First-principles data

orthoferrite SmFeO3; r2SCANh (remark: 4f levels left out); calculated minimum vertical gap between the valence and conduction bands 3.06 eV; vs experiment: optical gap 2.06 eV
RbCuZrS3 (Cmcm); DFT-HSE06; a-axis length 3.772 Å; b-axis lattice constant 14.820 Å; lattice parameter c 9.819 Å; vs experiment: a = 3.76 Å (single crystal, 293 K, single-crystal X-ray diffraction, on the paper's own axes)
iron(II) aluminate (FeAl2O4) (Fd-3m); RPBE; formation energy from the elements -2.22 eV/atom; vs experiment: formation enthalpy -1966.5 kJ/mol (hercynite, 298 K)
orthorhombic terbium manganite; HSE06+D3 (remark: without LO-TO splitting); ω_max(Γ) 694 1/cm; vs experiment: highest zone-centre phonon 612.2 cm⁻¹ (powder, polarized micro-Raman at room temperature)
CdI2-type cobalt dibromide; r2SCAN+rVV10; E_coh 3.28 eV/atom; vs experiment: cohesive energy 3.1 eV per atom
CeCo3B2 (P6/mmm); DFT (LDA); longitudinal sound speed 6.79 km s⁻¹; shear sound velocity 3.75 km s⁻¹; Debye characteristic temperature 568 K; vs experiment: Debye temperature 278 K (calorimetric, specific heat)
rock-salt barium monoxide (Fm-3m); RPBE; formation energy from the elements -2.36 eV/atom; vs experiment: formation enthalpy -553.5 kJ/mol (NaCl type, 298 K)
zinc antimonate (ZnSb2O6) (P42/mnm), using the r²SCAN-relaxed structure; LAK; calculated minimum vertical gap between the valence and conduction bands 1.96 eV; vs experiment: band gap 3.31 eV (single crystal, 295 K, UV-vis absorption edge)
spinel mercury chromium selenide; revPBE+D3 (remark: D3 may have made this false); formation energy from the elements -0.54 eV/atom
cobalt niobate (CoNb2O6) (Pbcn); DFT-HSE06 (remark: of the electrons alone, at long wavelengths); refr. index 2.21; linear birefringence 0.117
SrTa2O6 (Pnma); DFT-HSE06; calculated minimum vertical gap between the valence and conduction bands 4.86 eV; vs experiment: band gap 4.4 eV (orthorhombic)
orthorhombic germanium monosulfide (Pnma); BLYP (remark: it relaxed far from the starting structure); average volume per atom 51.0 Å3/atom; vs experiment: volume 20.48 Å³/atom (diffraction)
pyrite FeS2 (Pa-3); DFT-r2SCAN; E_coh 4.01 eV/atom; vs experiment: cohesive energy 1152.1 kJ/mol (298 K)
type-a potassium copper trifluoride; r2SCAN, harmonic (remark: with Born charges and ε∞ in PBEsol+U); highest phonon frequency as q → 0 including the nonanalytic term 558 1/cm
FeO (Fm-3m); PBE+D3; calculated band-gap energy 0.00 eV
rubidium tetrachlorocuprate (Rb2CuCl4) (Cmce); DFT-PBEsol; site-resolved spin magnetic moment of Cu 0.44 μ_B